Computed values

A (105) slab of tetragonal Sc₄Ir₅Ga in P4/mmm was studied in r²SCAN, where its specific surface energy equals 1.99 J/m². Within r2SCAN+rVV10, monoclinic SnOF₂ in C2/c is found to have a bulk modulus of 51 GPa. Within r²SCAN, cubic Cu₂WTe₄ in I-43m is found to have a formation enthalpy of -0.05 eV per atom. rhombohedral beryllium sulphide (BeS) in R3m was studied in HISS, where its calculated HISS band gap equals 5.23 eV and its offset of the lowest direct gap above the band gap calculated with HISS equals 1.23 eV. Experiment gives BeS (F-43m) a band gap of 5.5 eV. Within r2SCAN+U, tetragonal Ca₄VO₅ in I4/m is found to have a total magnetic moment per atom of 0.00 μ_B/atom. monoclinic In₈As₆Te₃ in Cm was studied in the study of doping limits (r2SCAN+rVV10, against HSE06's band edges), where its p-type pinning energy relative to the VBM equals 0.65 eV and its depth of the n-type pinning level below the bottom of the conduction band equals -0.46 eV. A (310) slab of orthorhombic Zr₃WRe₅ in Cmcm was studied in r²SCAN, where its specific surface energy equals 2.85 J/m². Within r²SCAN, tetragonal CaLaZn(PO₄)F₄ in I-4 is found to have a total magnetic moment per atom of 0.00 μ_B/atom. Within r2SCAN+rVV10, trigonal TlAlW₂O₈ in P-3m1 is found to have a formation enthalpy of -2.36 eV per atom. rhombohedral chromium diboride (CrB₂) in R-3m was studied in r²SCAN, where its bulk modulus equals 203 GPa. When CrB2 (P6/mmm) is measured, the bulk modulus is 228 GPa. Within r2SCAN+rVV10, NdSiC6 in P6/mmm is found to have a shear modulus G of 73 GPa and a modulus of elasticity of 186 GPa. orthorhombic Ti₁₅TeO₃₂ in Fmm2 was studied in r2SCANh, where its total magnetic moment per atom equals 0.00 μ_B/atom. Within r²SCAN, orthorhombic silver metagermanate (Ag₂GeO₃) in Pbcm is found to have a bulk modulus of 56 GPa. Ti2Ir3Zn in C2/m was studied in GGA-PBEsol, where its shear modulus G equals 105 GPa and its modulus of elasticity equals 276 GPa. Within r²SCAN, monoclinic NbV₂S₄ in P2₁/m is found to have a bulk modulus of 67 GPa. tetragonal NdScSi in I4/mmm was studied in r2SCAN+rVV10, where its V/N equals 24.3 Å^3/atom. Within r2SCAN+rVV10, tetragonal CaSnSe₂ in I4₁/amd is found to have a formation enthalpy of -1.38 eV per atom. tetragonal lead monoxide (PbO) in P4/ncc was studied in HSE06+D3, where its formation enthalpy equals -1.02 eV per atom. Measurements on PbO (phase not stated) find a formation enthalpy of -52.5 kcal/mol (298 K). Within r2SCAN+rVV10, rhombohedral Cs₄AsO₃ in R-3m is found to have a V/N of 37.4 Å^3/atom. orthorhombic molybdenum(VI) oxide (MoO₃) in P2₁2₁2₁ was studied in r²SCAN, where its calculated density equals 4.20 g/cm3, its energy above the lowest-energy combination of other phases equals 10 meV per atom and its cohesion energy equals 5.60 eV per atom. When MoO3 (orthorhombic, Pnma) is measured, the cohesive energy is 2136 kJ/mol (atomization energy at 0 K). When MoO3 (rhombic, Pnma) is measured, the density is 4.7 g/cm³. Within r2SCAN+rVV10, a (100) slab of monoclinic Pb₂InTe₂Br in P2₁/m is found to have a specific surface energy of 0.22 J/m². Within evGW0 from r2SCAN, rhombohedral InAl(BO₃)₂ in R-3 is found to have a smallest direct gap from eigenvalue self-consistent GW0 of 7.49 eV. tetragonal strontium ferrate(VI) (SrFeO₄) in I4₁/amd was studied in r²SCAN, where its total magnetic moment per atom equals 0.00 μ_B/atom. trigonal Ba₂(BO₃)Br in P-3m1 was studied in r2SCAN+rVV10, where its formation enthalpy equals -3.00 eV per atom.